According to revTPSS, wurtzite magnesium monosulfide in P63mc has a volume per atom of 22.9 Å³ per atom. In the lab, MgS (Fm-3m) shows a volume of 17.61 Å³/atom (diffraction). At the r²SCAN level, Sr2Ag8ZnHg in P-6m2 shows a DOS near EF (about ±0.4 eV) of 0.356 states/eV per atom, a highest phonon frequency at q = 0 for the cell used in the calculation of 204.3 cm⁻¹ and a SrAg4Zn–SrAg4Hg mixing energy (P-6m2 endmembers as reference) of 1.541 meV/atom. According to PBEsol, MgHgC4N4S4 in I-4 has a formation energy per atom of -0.01 eV atom⁻¹. According to HSE06+D3, orthorhombic diantimony triselenide in Pnma (+2% uniaxial strain along [001]) has a volume per atom of 27.8 Å³ per atom. When unstrained Sb2Se3 (Pnma) is measured, the volume is 27.09 Å³/atom (diffraction). According to PBEsol+D3(BJ)-ATM+SOC, cassiterite (tin(IV) oxide) (+1.5% biaxial strain in the (100) plane) has a volume per atom of 12.1 Å³ per atom. Experiment gives unstrained SnO2 (P42/mnm) a volume of 11.92 Å³/atom (diffraction). According to SevenNet-0 (machine-learned potential), NaLaTi2O6 (sodium lanthanum titanate) in C2/m has a formation energy per atom of -3.05 eV atom⁻¹. At the HSE06 level, GeSi7 in Pm shows a calculated smallest direct gap of 0.972 eV. According to MACE-MPA-0 (machine-learned potential), La3CoSb in Pm-3m has a formation energy per atom of -0.57 eV atom⁻¹. At the HSE06 level, Sc2NiSb in Amm2 shows a calculated VBM–CBM gap of 0.00 eV. At the HSEsol level, MgCdBe4Te6 in P3m1 shows a calculated smallest direct gap of 2.504 eV. According to HSE06, AlAgSeS in P3m1 has a volume per atom of 19.9 Å³ per atom. At the HSE06 level, BaSrBiSbO6 in R3 shows a length of lattice vector a of 6.034 Å, a unit-cell edge length c of 14.47 Å, a density of 7.117 g/cm³ and a nearest-neighbor distance averaged over all atoms of 2.148 Å. At the PBEsol+D3 level, K2SiGeH6 in Pm shows a calculated VBM–CBM gap of 1.99 eV. According to r²SCAN, MoTa2VC3 in R3m has a phonon-limited basal-plane resistivity at room temperature of 57.17 μΩ·cm, a c-axis electron-phonon resistivity at room temperature of 100.6 μΩ·cm, an electron-phonon coupling constant λ of 0.740 and an electronic MFP λe (T = 300 K) of 2.564 nm. At the r²SCAN level, YSi2 (yttrium disilicide) in Fddd shows a volume per atom of 19.2 Å³ per atom. Measurements on YSi2 (P6/mmm) find a volume of 17.71 Å³/atom (diffraction). At the MACE-MPA-0 (machine-learned potential) level, La2Zn2GeIn in Amm2 (remark: doubtful: it relaxed to a cell whose proportions differ from the given one's by over 8%) shows a highest phonon frequency at q = 0 for the cell used in the calculation of 199.7 cm⁻¹. According to LDA, Ca3AlN in Pm-3m has a volume per atom of 22.4 Å³ per atom. At the r²SCAN level, Ta2Ni in Fmmm shows a density of 15.12 g/cm³, a nearest-neighbor distance averaged over all atoms of 2.612 Å, a length of lattice vector a of 3.646 Å, a b lattice parameter of 4.190 Å, a unit-cell edge length c of 12.10 Å and a Ni-site bond length averaged over the 12 nearest neighbours of 2.733 Å. At the TPSS level, Hf2C in R-3m shows a DOS near EF (about ±0.2 eV) of 0.577 states/eV per atom and an average vF of 3.848 10⁵ m/s. According to r²SCAN, AgAlSiTe2Se2 in C2 has a formation energy per atom of -0.46 eV atom⁻¹. At the MS-PBEl level, ZrWGe2Si2 in P4mm shows a formation energy per atom of -0.26 eV atom⁻¹. According to PET-MAD-S 1.6 (machine-learned potential), Ga2AlN2As in P3m1 (remark: without LO-TO splitting) has a maximum zone-center phonon frequency (no LO-TO splitting) of 724 cm⁻¹. At the PET-OMat-S (machine-learned potential) level, SnTaGe2 in P3m1 shows a volume per atom of 24.3 Å³ per atom. According to HSEsol, AuCu2SbS4 in I-42m (+1% uniaxial strain along [001]) (remark: doubtful) has a calculated smallest direct gap of 0.479 eV.